Compound  Symmetry  Case  Method  Bulk modulus [GPa]  experiment
BaCd2P2  P-3m1  -  PET-OMAD-S (machine-learned potential)  54  -
ordered InSb0.5As0.5  P-4m2  -  PET-OMAD-S (machine-learned potential)  45  -
La3NSc  Pm-3m  -  DFT (PBEsol)  61  -
lonsdaleite-type elemental tin  -  -  DFT (PBEsol)  42  Sn (I41/amd): bulk modulus = 58.2 GPa (cast)
CaCu2  I4/mmm  -  DFT (PBEsol)  63  -
GeLi2Zn  F-43m  -  DFT (PBEsol)  55  -
HfZrB2  P4/mmm  -  DFT (PBEsol)  175  -
ordered Sc0.25Al0.75N  Cm  -  DFT (PBEsol)  180  -
L12 scandium trialuminide  Pm-3m  pressurized to 5 GPa  DFT (PBEsol)  112  ScAl3 (L12 ordered cubic, Pm-3m) at ambient pressure: bulk modulus = 91.5 GPa (298 K)
B2 BePd  Pm-3m  -  DFT (PBEsol)  193  -
ordered Sn0.25Si0.75  P3m1  -  DFT (PBEsol)  73  -
Re2W3  R-3m  -  SevenNet-l3i5 (machine-learned potential)  339  -
rock-salt SnTe  Fm-3m  at 1.5 GPa  DFT (PBEsol)  54  SnTe (cubic, Fm-3m) at ambient pressure: bulk modulus = 43.5 GPa (300 K)
CsCl-type CaPd  -  -  DFT (LDA)  71  -
CaO2Zn  I41/amd  -  SevenNet-0 (machine-learned potential)  119  -
ZnGeN2  R-3m  -  DFT (PBEsol)  216  -
fluorite-type barium difluoride  -  -  DFT (PBEsol)  62  bulk modulus = 58.4 GPa (298 K, adiabatic, from single-crystal elastic constants, ultrasonic)
Heusler GeLiNi2  Fm-3m  -  DFT (r2SCAN)  151  -
Be2TeS  P-4m2  -  PET-OMAD-S (machine-learned potential)  72  -
AlB2-type magnesium diboride  P6/mmm  -  DFT (PBEsol)  153  bulk modulus = 142.5 GPa (ceramic, resonant ultrasound spectroscopy)
AlBN2  R3m  -1.6% biaxial strain parallel to (0001)  DFT (PBEsol)  279  -
Al2NP  R-3m  -  DFT (PBE)  140  -
zincblende beryllium selenide  F-43m  -  DFT (PBEsol)  80  bulk modulus = 92.2 GPa
C2NbSi  P-4m2  -  PET-OMAD-S (machine-learned potential)  200  -